Within optB88-vdW, MoSeTe [P$\bar{6}$m2] is found to have a conduction-band effective mass of 0.75 m_e.
Within SevenNet-l3i5 (machine-learned potential), tetragonal Ruddlesden-Popper Sr3Hf2O7 [I4/mmm] (+2% uniaxial strain along [110]) is found to have an average volume per atom of 15.1 Å3/atom.
Nb4CN2 [I4/mmm] (+1.5% biaxial strain in the (001) plane) was studied in r²SCAN, where its cell length a equals 4.488 Å, its length of lattice vector c equals 8.639 Å, its crystal density equals 7.858 g/cc, its mean NN distance equals 2.137 Å, its shortest N nearest-neighbour distance equals 2.160 Å and its maximum distance from N to its first-shell neighbors equals 2.244 Å.
Within GGA-PBE, ZnCr2Se4 [Fd-3m] (-2.4% uniaxial strain along [111]) is found to have an average volume per atom of 21.0 Å3/atom.
Sn$_3$PtSe$_8$ [P$\bar{3}$m1] ((0001) plane strained biaxially by -1.6%) was studied in r2SCAN+rVV10, where its calculated band-gap energy equals 0.32 eV.
Within GGA-PBE, Nb$_8$C$_3$N$_5$ [Pmmm] ((001) plane strained biaxially by +1%) is found to have a cell length a of 3.166 Å, a b-axis length of 4.470 Å, a length of lattice vector c of 12.56 Å, a crystal density of 7.934 g/cc, a mean NN distance of 2.206 Å and a shortest Nb nearest-neighbour distance of 2.159 Å.
spinel ZnSc$_2$O$_4$ was studied in GGA-PBEsol (remark: doubtful: it includes the strain energy of another functional's geometry), where its formation enthalpy equals -2.97 eV/atom.
monoclinic Tl2ZnTiS4 [#12] (shear strain of +4.5% between the [100] and [010] directions) was studied in GLLB-SC, where its harmonic average of the effective mass of holes over crystal directions equals 0.617 m_e.
Within PBE+D3(BJ), Al$_6$N$_5$P [P$\bar{6}$m2] is found to have a formation enthalpy of -0.28 eV/atom.
Within PET-MAD-S 1.6 (machine-learned potential), HfTaC$_2$ [Pm] is found to have a G$_{VRH}$ of 154.7 GPa, a VRH Young's modulus of 381.2 GPa, a VRH Poisson's ratio of 0.232, a longitudinal wave velocity of the polycrystalline aggregate of 5.714 km/s, an isotropic aggregate V$_S$ of 3.375 km/s and a Θ$_D$ (elastic) of 490.1 K. Experimentally, HfTaC2 (alloy, Fm-3m) has a Young's modulus of 559.3 GPa.
Within GGA-PBEsol, AgCoAl [I4mm] ((001)-plane biaxial strain: +4.5%, cell clamped out of plane) is found to have a mean NN distance of 2.550 Å, a shortest Co nearest-neighbour distance of 2.430 Å and a maximum distance from Co to its first-shell neighbors of 2.430 Å.
Within LDA, MoCoGe [P$\bar{6}$2m] is found to have a total magnetic moment per atom of 0.17 μ_B/atom.
Within GGA-PBE, cubic CeRu4P12 [#204] (at 2 GPa) (remark: doubtful: the gap is so narrow that the bands may be crossed or inverted) is found to have a calculated band-gap energy of 0.11 eV. In experiments on CeRu4P12 (filled skutterudite, Im-3) at ambient pressure, the band gap is 0.08 eV (NMR).
HfGe$_2$TiO$_8$ [C2/m] ((010)-plane biaxial strain: +2%, cell clamped out of plane) was studied in GGA-PBEsol, where its conduction-band effective mass equals 0.43 m_e.
SrLaGaO4 [I4mm] was studied in GGA-PBEsol, where its calculated band-gap energy equals 3.26 eV.
Within GGA-PBEsol, HfZrTi2O8 [C222] is found to have a formation enthalpy of -3.35 eV/atom.
Within LDA, CdHg$_4$SeTe$_4$ [R$\bar{3}$m] is found to have a formation enthalpy of -0.13 eV/atom.
La$_2$ScAlO$_6$ [I4/m] was studied in r²SCAN, where its harmonic average of the effective mass of holes over crystal directions equals 1.092 m_e.
NaScN$_2$I$_2$ [P4/mbm] was studied in GGA-PBEsol, where its formation enthalpy equals -0.93 eV/atom.
Na2CoGeO4 [Pmn21] (+1% biaxial strain in the (100) plane) was studied in GGA-PBEsol, where its average volume per atom equals 13.4 Å3/atom. Experimentally, unstrained Na2CoGeO4 (Pc) has a volume of 13.38 Å³/atom (diffraction).
Within MACE-MPA-0 (machine-learned potential), ZnBi$_2$SnO$_6$ [R3] is found to have a formation enthalpy of -1.52 eV/atom.
Within LDA, cubic perovskite rubidium triiodoplumbate is found to have an average volume per atom of 45.9 Å3/atom.
wurtzite zinc monosulfide was studied in GGA-PBE, where its energy difference ΔE with respect to the P3m1 phase equals 2.45 meV/atom.
WSiAs [P4/nmm] was studied in r²SCAN, where its formation enthalpy equals -0.05 eV/atom.